Calculated properties

[GFN1-xTB (tight binding)] TiWSSe3 (space group P3m1) (remark: doubtful: it relaxed to a cell whose proportions differ from the given one's by over 8%; without LO-TO splitting): highest Γ-point phonon frequency = 333 cm-1
[r2SCAN] tetragonal BaMgNF (space group P4/nmm) (remark: without LO-TO splitting): highest Γ-point phonon frequency = 495 cm-1
[SG4] In2Al2As3Sb (space group R3m), +3% uniaxial strain along [1-100], other dimensions held (remark: without LO-TO splitting): highest Γ-point phonon frequency = 337 cm-1
[HSE06] CuAu-ordered CuInS2 (space group P-4m2), under biaxial strain of +1% in the (001) plane (remark: without LO-TO splitting): highest Γ-point phonon frequency = 305 cm-1 [lab value: unstrained CuInS2 (I-42d): highest zone-centre phonon = 328 cm⁻¹ (infrared spectroscopy)]
[PBEsol] rhombohedral In3Ga4P6As (space group R3m), under biaxial strain of +1.5% in the (0001) plane (remark: without LO-TO splitting): highest Γ-point phonon frequency = 368 cm-1
[r2SCAN] orthorhombic RuCu5 (space group Cmmm) (remark: without LO-TO splitting): highest Γ-point phonon frequency = 253 cm-1
[r2SCAN] CrCdAlF6 (space group P312) (remark: without LO-TO splitting): highest Γ-point phonon frequency = 485 cm-1
[PET-OMat-S (machine-learned potential)] hexagonal YNbN2 (space group P63/mmc) (remark: without LO-TO splitting): highest Γ-point phonon frequency = 616 cm-1
[r2SCAN] Zn3MoO6 (space group R3) (remark: without LO-TO splitting): highest Γ-point phonon frequency = 802 cm-1
[PBEsol] M'-type LuTaO4, under biaxial strain of -2.4% in the (100) plane (remark: without LO-TO splitting): highest Γ-point phonon frequency = 808 cm-1
[PBEsol] hexagonal HfZrCGe (space group P-6m2) (remark: without LO-TO splitting): highest Γ-point phonon frequency = 587 cm-1
[LDA] monoclinic AuAsCO (space group P21/m) (remark: without LO-TO splitting): highest Γ-point phonon frequency = 1909 cm-1
[MACE-MPA-0 (machine-learned potential)] rhombohedral SrNiCuGa (space group R3m) (remark: without LO-TO splitting): highest Γ-point phonon frequency = 210 cm-1
[HSE06] tetragonal Ba4Ge3O10 (space group I4/mmm), -0.75% axial strain in the [110] direction (remark: without LO-TO splitting): highest Γ-point phonon frequency = 616 cm-1
[HSE06] cubic ScAgCuMg (space group F-43m) (remark: without LO-TO splitting): highest Γ-point phonon frequency = 248 cm-1
[PBEsol] monoclinic CaMn2Sb2 (space group P21/m), lattice parameters set to CaMn2Bi2 values (remark: without LO-TO splitting): highest Γ-point phonon frequency = 220 cm-1
[rev-vdW-DF2] HfAuAl (space group F-43m) (remark: without LO-TO splitting): highest Γ-point phonon frequency = 257 cm-1
[PBEsol] monoclinic Ta10VMo (space group C2/m) (remark: without LO-TO splitting): highest Γ-point phonon frequency = 220 cm-1
[PBEsol] rhombohedral NaIBr6 (space group R-3) (remark: without LO-TO splitting): highest Γ-point phonon frequency = 210 cm-1
[rev-vdW-DF2] cubic LiScNiSi (space group F-43m), under biaxial strain of +1.2% in the (001) plane (remark: without LO-TO splitting): highest Γ-point phonon frequency = 443 cm-1
[PBEsol] cubic Zn6ZrO8 (space group Fm-3m) (remark: without LO-TO splitting): highest Γ-point phonon frequency = 622 cm-1
[r2SCAN+D3(BJ)] Mg2SiO4 (space group Fd-3m) (remark: without LO-TO splitting): highest Γ-point phonon frequency = 842 cm-1 [lab value: highest zone-centre phonon = 834 cm⁻¹ (Raman)]
[PBEsol] rhombohedral PbCrF6 (space group R-3), lattice parameters set to CaCrF6 values (remark: without LO-TO splitting): highest Γ-point phonon frequency = 585 cm-1
[r2SCAN] tetragonal LaLuCu2O2Se2 (space group P4mm), -1.6% axial strain in the [100] direction (remark: without LO-TO splitting): highest Γ-point phonon frequency = 504 cm-1